formula & space group & case & lab value & method & result \\
\hline
hexagonal copper tin bismuth antimonide Cu₄Sn₂BiSb & P-6m2 & (1,1) superlattice & - & PET-MAD-S 1.6 (machine-learned potential) & enthalpy of formation 0.04 eV/atom \\
tetragonal NiZnGa intermetallic & P4₂/mmc & - & - & PET-OMat-S (machine-learned potential) & G_VRH 51.39 GPa; modulus of elasticity (Hill average) 132.5 GPa; C11 201.3 GPa; C12 17.43 GPa; C13 76.59 GPa; C33 214.3 GPa \\
monoclinic CsKCeI₅Br & Cm & (2,2) superlattice & - & MACE-MPA-0+D3(BJ) (machine-learned potential) & enthalpy of formation -1.71 eV/atom \\
Sr2GaNbO6 & Fm-3m & - & - & DFT-r2SCAN & enthalpy of formation -3.02 eV/atom \\
monoclinic hafnium titanium cobalt boride HfTiCo₂B₆ & C2/m & (2,2) superlattice & - & PBEsol+DMFT & largest long-lived d-shell local moment in the paramagnetic state 0.106 μB; largest instantaneous d-shell moment m_inst 1.549 μB; quasiparticle mass enhancement 1.205 \\
NbCo2 & Fd-3m & - & - & TM & average DOS within approximately ±0.4 eV of the Fermi level 1.500 states/eV per atom \\
MoWFe6 & Amm2 & 1 + 1 superlattice & - & PET-OMat-S (machine-learned potential) & average volume per atom 12.4 A^3/atom \\
Ta2RhCu5 & Amm2 & - & - & DFT-HSE06 & average DOS within approximately ±0.4 eV of the Fermi level 0.544 states/eV per atom \\
MoFePt2 & P4/mmm & - & - & mBEEF & enthalpy of formation -0.41 eV/atom \\
tetragonal BaCaAu₆Ga₂ intermetallic & P4mm & (1,1) superlattice & - & OFR2 & average DOS within approximately ±0.4 eV of the Fermi level 0.412 states/eV per atom \\
NbSeTe & - & atomically thin sheet & - & rev-vdW-DF2 & average DOS within approximately ±0.2 eV of the Fermi level 1.055 states/eV per atom \\
tetragonal ScCo₂Al₂ intermetallic & I4/mmm & - & - & PET-OMat-S (machine-learned potential) & C44 24.16 GPa; largest normal-mode wavenumber at the simulation cell's Brillouin-zone center 410.1 cm^-1; Poisson's ratio (Voigt–Reuss–Hill average) 0.365; polycrystalline longitudinal sound velocity 5.779 km s⁻¹; isotropic aggregate V_S 2.667 km s⁻¹; elastic Debye temperature θ_D 359.5 K \\
galena (PbS) & Fm-3m & - & shear modulus 32.6 GPa (galena, isotropic mean value for mineral), Young's modulus 70.2 GPa (300 K, from measured sound speeds, ultrasonic pulse-echo), C11 127 GPa (rock salt, 300 K), C12 29.8 GPa (cubic), C44 23 GPa (300 K), Poisson's ratio 0.267 (treated as isotropic solid) & DFT-r2SCAN & G_VRH 32.30 GPa; modulus of elasticity (Hill average) 81.72 GPa; C11 138.7 GPa; C12 17.65 GPa; C44 20.62 GPa; Poisson's ratio (Voigt–Reuss–Hill average) 0.265 \\
tetragonal Zr₃CuAuIn intermetallic & P4/mmm & (1,1) superlattice & - & BEEF-vdW & average volume per atom 20.1 A^3/atom \\
orthorhombic Cu₅Pt₅InPb intermetallic & Pmm2 & (2,2) superlattice & - & MACE-MPA-0 (machine-learned potential) & enthalpy of formation -0.08 eV/atom \\
HgCdSTe & R3m & - & - & DFT-r2SCAN & a 4.412 Å; unit-cell edge length c 43.34 Å; density 6.446 g/cm^3; average nearest-neighbour interatomic distance 2.630 Å; average distance d_avg from Te to the 4 nearest atoms 2.799 Å \\